When Al2Co (space group Fm-3m) is calculated with LDA, the formation energy from the elements is -0.35 eV atom⁻¹.
When Sn8TeS7 (space group Cm) is calculated with SOGGA (remark: doubtful: it includes the strain energy of another functional's geometry), the formation energy from the elements is -0.44 eV atom⁻¹.
We ran AM05 on SnZnPt2Ca (space group P4/nmm) and found that its formation energy from the elements is -0.65 eV atom⁻¹.
When Sr2SO (space group Pmma) is calculated with WC, the formation energy from the elements is -2.47 eV atom⁻¹.
When Fe2CdO4 (space group Imma) is calculated with vdW-DF-cx (remark: doubtful: it includes the strain energy of another functional's geometry), the formation energy from the elements is -1.30 eV atom⁻¹. Measurements on Fe2CdO4 (Fd-3m) find a formation enthalpy of -1069.8 kJ/mol, or -1.584 eV/atom.
When Mo3GaC2 (space group P63/mmc) is calculated with SOGGA, the formation energy from the elements is -0.11 eV atom⁻¹.
When ZnSe (space group P6_3/mmc) is calculated with r²SCAN+D3(BJ), the formation energy from the elements is -0.52 eV atom⁻¹. In experiments on ZnSe (F-43m), the formation enthalpy is -163 kJ/mol (298 K).
When AlSiTe3 (space group C2/m) is calculated with r2SCAN (remark: doubtful: it includes the strain energy of another functional's geometry), the formation energy from the elements is -0.33 eV atom⁻¹.
When KSbN2 (space group Fd-3m) is calculated with PET-OMAD-S (machine-learned potential), the formation energy from the elements is 0.50 eV atom⁻¹.
When CuCr3 (space group Cmmm) is calculated with PBEsol, the formation energy from the elements is 0.16 eV atom⁻¹.
We ran SevenNet-0 (machine-learned potential) on GaBiO (space group R-3m) (remark: doubtful: it includes the strain energy of another functional's geometry) and found that its formation energy from the elements is -0.84 eV atom⁻¹.
When PbHg2SeTe2 (space group I4/mmm) is calculated with LDA, the formation energy from the elements is -0.21 eV atom⁻¹.
When SrMg2Ir4Si4 (space group I-42m) is calculated with PBEsol, the formation energy from the elements is -0.73 eV atom⁻¹.
We ran LDA on delta′-Ti2N (space group I4_1/amd) and found that its formation energy from the elements is -1.63 eV atom⁻¹. Measurements on Ti2N (P42/mnm) find a formation enthalpy of -397.4 kJ/mol (handbook value quoted as experimental).
We ran vdW-DF3-opt1 on wurtsalt ZrZnN2 and found that its formation energy from the elements is -1.12 eV atom⁻¹.
When Sn3Hg3S2Te4 (space group Pm) is calculated with MS-PBEl (remark: doubtful: it includes the strain energy of another functional's geometry), the formation energy from the elements is -0.14 eV atom⁻¹.
When GaFeNi2N (space group P4/mmm) is calculated with r2SCAN, the formation energy from the elements is -0.18 eV atom⁻¹.
We ran MACE-MPA-0 (machine-learned potential) on Ru2Si (space group Fm-3m) and found that its formation energy from the elements is -0.10 eV atom⁻¹.
We ran PET-OMat-S (machine-learned potential) on IrZr2Si2 (space group Immm) and found that its formation energy from the elements is -1.03 eV atom⁻¹.
We ran OFR2 on Nb3TeSe (space group Cmcm) (remark: doubtful: it includes the strain energy of another functional's geometry) and found that its formation energy from the elements is -0.53 eV atom⁻¹.
We ran PET-MAD-S 1.6 (machine-learned potential) on TiPt3Zn2 (space group P4/mmm) and found that its formation energy from the elements is -0.79 eV atom⁻¹.
We ran r2SCAN on ScY3O6 (space group R-3) and found that its formation energy from the elements is -3.93 eV atom⁻¹.
We ran LAK on MoLa2O2 (space group I4/mmm) (remark: doubtful: it includes the strain energy of another functional's geometry) and found that its formation energy from the elements is -1.66 eV atom⁻¹.
We ran r²SCAN+rVV10 on GeBiSbTe4 (space group Cm) and found that its formation energy from the elements is -0.13 eV atom⁻¹.
We ran r2SCAN on La2Rh4IrAs3 (space group P-4m2) and found that its formation energy from the elements is -0.86 eV atom⁻¹.
We ran rVV10 on V2MoSe4Te2 (space group P3m1) and found that its formation energy from the elements is -0.46 eV atom⁻¹.
When Sn4Ag3AuBa2 (space group P-4m2) is calculated with PBEsol, the formation energy from the elements is -0.48 eV atom⁻¹.
We ran r2SCAN on AlPd4La (space group Cmmm) and found that its formation energy from the elements is -0.90 eV atom⁻¹.
We ran r²SCAN+D3(BJ) on C12H16NiO2Te8 (space group P-1) (remark: doubtful: it includes the strain energy of another functional's geometry) and found that its formation energy from the elements is 0.05 eV atom⁻¹.
We ran TM on CdTiGa2 (space group P4/mmm) and found that its formation energy from the elements is -0.32 eV atom⁻¹.
When wurtzite HgSe is calculated with PET-OMat-S (machine-learned potential), the formation energy from the elements is -0.19 eV atom⁻¹. In the lab, HgSe (F-43m) shows a formation enthalpy of -43.3 kJ/mol.
We ran OFR2 on HfCrCN (space group P3m1) (remark: not the ground state; doubtful: it includes the strain energy of another functional's geometry) and found that its formation energy from the elements is -0.50 eV atom⁻¹.